Simulation summary

crystal & symmetry & case & theory & remark & result & observed \\
\hline
Ag₂In₂Sn & P4/mbm & - & MVS & doubtful & density of states N(E) averaged over approximately EF ± 0.2 eV 0.417 states/eV per atom & - \\
Ca₄CdAu₃Zn₈ & Cm & - & MACE-MPA-0 (machine-learned potential) & - & mean atomic volume 20.4 Å3/atom & - \\
Cu₂MoBr₆ & R-3 & 2D sheet, number of layers: 1 & rVV10 & - & density of states N(E) averaged over approximately EF ± 0.2 eV 0.598 states/eV per atom; spin polarization P close to the Fermi level 96.57 %; highest spin magnetic moment among all atomic sites 1.829 μB & - \\
CsPdO₆I (11-20) & P312 & slab thickness = 10.3 Å & r2SCAN & - & calculated smallest valence-to-conduction band gap at the same k-point 0.619 eV & - \\
ZrNbSb (1 0 0) & Pnma & slab thickness = 14.7 Å & r2SCAN & - & average nearest-neighbor distance 2.815 Å; z_max − z_min of the slab's atomic positions 13.31 Å; shortest interatomic distance 2.684 Å & - \\
TaPd₂ (1 0 0) & Immm & slab thickness = 5.7 Å & mBEEF & - & work function Φ 4.40 eV & - \\
Ca5Ir3S6O6 & P-62m & - & optB88-vdW & - & density of states N(E) averaged over approximately EF ± 0.4 eV 0.578 states/eV per atom; spin polarization P close to the Fermi level -11.25 %; highest spin magnetic moment among all atomic sites 0.571 μB & - \\
K2IrCl2Br4 & C2/m & - & r2SCAN & - & density of states N(E) averaged over approximately EF ± 0.2 eV 0.469 states/eV per atom; spin polarization P close to the Fermi level -89.40 %; highest spin magnetic moment among all atomic sites 0.568 μB & - \\
In₆N₃PAs₂ (10-10) & P31m & slab thickness = 5.8 Å & PBEsol & - & ionization energy 5.07 eV & - \\
AgNCO & R-3 & Ga replacing Ag (Ga_Ag), substituted fraction x = 1/6 & HSE06 & - & substitutional energy 0.16 eV & - \\
Ti₄InSnC₂ & P-6m2 & Mg replacing In (Mg_In), substituted fraction x = 1/4 & r2SCAN & - & density of states N(E) averaged over approximately EF ± 0.4 eV 0.408 states/eV per atom & - \\
YSc₂AlN₄ & R-3m & neutral Al antisite on the Y site (Al_Y), supercell of 32 atoms & ωB97X & - & calculated widest band gap in the vicinity of the Fermi level 5.975 eV; calculated E_LUMO − E_HOMO 5.975 eV & - \\
MgNi4Al8 & C2/m & neutral Mg-on-Ni antisite, 26-atom cell & LDA & - & density of states N(E) averaged over approximately EF ± 0.4 eV 0.307 states/eV per atom & - \\
KNa2P & Pmmn & (010) surface, 6.4 Å film & HSE06 & - & surface energy γ 0.31 J m-2 & - \\
HfZr4Ag & P4/mmm & - & HISS & - & density of states N(E) averaged over approximately EF ± 0.2 eV 0.794 states/eV per atom & - \\
Nb2Mo2S3Se5 & P3m1 & Sb substituting for Se (site 2 of 5), 1 in 15 & GFN1-xTB (tight binding) & - & density of states N(E) averaged over approximately EF ± 0.4 eV 0.743 states/eV per atom & - \\
BaFeSi₃ & I4mm & - & HISS & - & calculated band gap Eg 0.00 eV & - \\
AlB₃N₄ & R3m & - & r2SCAN+D4 & doubtful: it includes the strain energy of another functional's geometry & ΔHf -1.19 eV atom⁻¹ & - \\
Pt₄AuSn & P2₁/m & Al replacing Pt (Al_Pt) (next to 1 Au, 10 Pt and 1 Sn), substituted fraction x = 1/16 & HSE12 & - & density of states N(E) averaged over approximately EF ± 0.4 eV 0.279 states/eV per atom & - \\
Nb₄Ir₃Rh & Pmmm & neutral Ir monovacancy (V_Ir) (next to 2 Ir, 8 Nb and 2 Rh), supercell of 32 atoms & r2SCAN & - & density of states N(E) averaged over approximately EF ± 0.4 eV 0.806 states/eV per atom & - \\
Pd₂Au₃CuSn₆ (10-10) & P-3m1 & slab thickness = 7.2 Å & PBEsol & - & density of states N(E) averaged over approximately EF ± 0.2 eV 0.515 states/eV per atom & - \\
Rb₂ZrCl₄Br₂ & I4/m & Hf replacing Zr (Hf_Zr), substituted fraction x = 1/4 & SCAN0 & - & calculated widest band gap in the vicinity of the Fermi level 5.502 eV; calculated E_LUMO − E_HOMO 5.502 eV & undoped Rb2ZrCl4Br2 (alloy, Fm-3m): optical gap 3.78 eV (optical band gap) \\
Sc₄Ir₃Ag (11-20) & R-3m & slab thickness = 9.1 Å & HSE06 & - & work function Φ 3.89 eV & - \\
VCu₃O₆ & Cmc2₁ & - & PET-OMat-S (machine-learned potential) & - & G_VRH 27.13 GPa; polycrystalline Young's modulus (Hill) 66.99 GPa; VRH Poisson's ratio 0.235; polycrystalline longitudinal sound velocity 4.304 km/s; transverse sound velocity vt of the polycrystalline aggregate 2.534 km/s; ΘD (elastic) 353.2 K & - \\
CsRbPdH4 & I-4m2 & - & SevenNet-l3i5 (machine-learned potential) & - & mean atomic volume 24.4 Å3/atom & - \\
Ta₃V₃FeIr & R3 & - & r2SCAN+rVV10 & - & ΔHf -0.24 eV atom⁻¹ & - \\
Sr₂MgPoO₆ & C2/m & Br replacing Po (Br_Po), substituted fraction x = 1/4 & r2SCAN & - & total spin moment per cell 1 μB; highest spin magnetic moment among all atomic sites 0.133 μB & - \\
Zn₂BiSbO₆ & R-3 & neutral Zn antisite on the Sb site (Zn_Sb), supercell of 40 atoms & HSE06 & - & calculated widest band gap in the vicinity of the Fermi level 2.395 eV; calculated E_LUMO − E_HOMO 0.000 eV & - \\
Sc₅As₄Se (1 1 0) & I4/m & slab thickness = 6.0 Å & BEEF-vdW & - & work function Φ 4.03 eV & - \\
Ti₄Co₃ & R-3 & neutral Ti monovacancy (V_Ti) (next to 8 Ti), supercell of 28 atoms & PBEsol & - & average outward relaxation of the first-neighbor shell around the defect -0.104 Å; maximum atomic displacement in the host lattice 0.107 Å & - \\
Ti₆InBi & Amm2 & neutral Ti antisite on the In site (Ti_In), supercell of 32 atoms & vdW-DF-cx & - & density of states N(E) averaged over approximately EF ± 0.4 eV 1.294 states/eV per atom & - \\
La₆BiSb₃Te₂ & P-1 & Y replacing La (Y_La) (next to 1 Bi, 3 Sb and 2 Te), substituted fraction x = 1/18 & GAM & doubtful: it includes the strain energy of another functional's geometry & substitutional energy 0.71 eV & - \\